Calculations on tin monosulfide (SnS) (space group P21/m, no. 11) with r2SCAN yield a volume of 25.2 Å³ per atom. Experiment gives SnS (Pnma) a volume of 24.31 Å³/atom (diffraction).
Calculations on In3PAs2 (space group Cm) with r2SCAN yield an energy relative to the Pm order with 44% unlike pairs of 1.885 meV/atom.